ordered In0.5Ga0.5N (space group P3m1, trigonal) by LAK → theoretical smallest direct gap 1.020 eV; vs measured: In0.5Ga0.5N (alloy, wurtzite, P63mc): band gap 1.75 eV (film, 295 K, optical absorption)
HgCd3S2Se2 (space group P3m1, trigonal), (0001) in-plane biaxial strain of +1% by HSE06@PBE → theoretical smallest direct gap 1.125 eV
Hf3SiO8 (space group C2/m, monoclinic) by DFT-HSE06 → theoretical smallest direct gap 4.263 eV
Zr2TiGeO8 (space group Cm, monoclinic), (100) in-plane biaxial strain of +3% by TPSS → theoretical smallest direct gap 3.571 eV
ordered Sn0.5Si0.5O2 (space group Pmmm, orthorhombic), at p = 5 GPa by HSE06@PBE → theoretical smallest direct gap 3.565 eV
Ge5Si3 (space group R3m), +2.25% uniaxial strain along [0001] by B3PW91 → theoretical smallest direct gap 1.822 eV
Ca3AsSb (space group Pm-3m, cubic), uniaxial strain ε = -1.2% along [110] by DFT-PBEsol → theoretical smallest direct gap 0.387 eV
Sc2InAl3Mg3O12 (space group Cm, monoclinic) by DFT-PBEsol → theoretical smallest direct gap 3.656 eV
ScGaB2N4 (space group P-42m, tetragonal), uniaxial strain ε = +1.6% along [110] by r2SCANh → theoretical smallest direct gap 3.713 eV
ordered Ge0.25Si0.75O2 (space group Immm, orthorhombic) by DFT-PBEsol → theoretical smallest direct gap 3.820 eV
SnSi3C4 (space group P3m1), -3% biaxial strain in the (0001) plane by PBE0 → theoretical smallest direct gap 3.888 eV
ordered Ge0.5Si0.5O2 (space group Cmmm, orthorhombic) by mBJ → theoretical smallest direct gap 4.418 eV
PbSrSb4O12 (space group P-31m) by HSE06@PBE → theoretical smallest direct gap 4.146 eV
BiSb5Se9, sheet, +1.6% uniaxial strain in its plane, at right angles to a shortest lattice vector by LAK → theoretical smallest direct gap 1.181 eV
BiSbSeTe2 (space group C2/m, monoclinic), (100) in-plane biaxial strain of +1.6% by r2SCAN+D3(BJ) → theoretical smallest direct gap 0.159 eV
MgZn2O3 (space group P63mc, hexagonal) by DFT-PBEsol → theoretical smallest direct gap 1.292 eV; vs measured: MgZn2O3 (alloy, P63mc): band gap 3.99 eV (film, optical transmission)
MgPbO2 (space group P4/nmm, tetragonal) by LAK → theoretical smallest direct gap 2.215 eV
ordered ZnSe0.75Te0.25 (space group Cm, monoclinic) by DFT-PBE → theoretical smallest direct gap 0.930 eV
GaP (space group R-3m), +2% biaxial strain in the (11-20) plane by GW (G₀W₀@PBE) → theoretical smallest direct gap 1.788 eV; vs measured: unstrained GaP (F-43m): smallest direct gap 2.9 eV (extrapolated to 0 K, photoconductivity)
ordered Ge0.125Si0.875 (space group R3m, rhombohedral), (0001) in-plane biaxial strain of +1.6% by GFN1-xTB (tight binding) → theoretical smallest direct gap 0.973 eV
ordered Sr0.5Ca0.5O (space group Pnma, orthorhombic) by DFT-PBE → theoretical smallest direct gap 3.243 eV
ordered W0.5Mo0.5S2 (space group P-3m1, trigonal), (0001) in-plane biaxial strain of +0.5% by GFN1-xTB (tight binding) → theoretical smallest direct gap 0.931 eV; vs measured: unstrained W0.5Mo0.5S2 (alloy, P63/mmc): smallest direct gap 1.86 eV (300 K, A exciton transition energy, exciton binding not added)
SnMoO5 (space group P21/m) by DFT (LDA) → theoretical smallest direct gap 2.541 eV
AlB2P3 (space group Cmcm, orthorhombic), at p = 1.5 GPa by HSE06@PBE → theoretical smallest direct gap 1.041 eV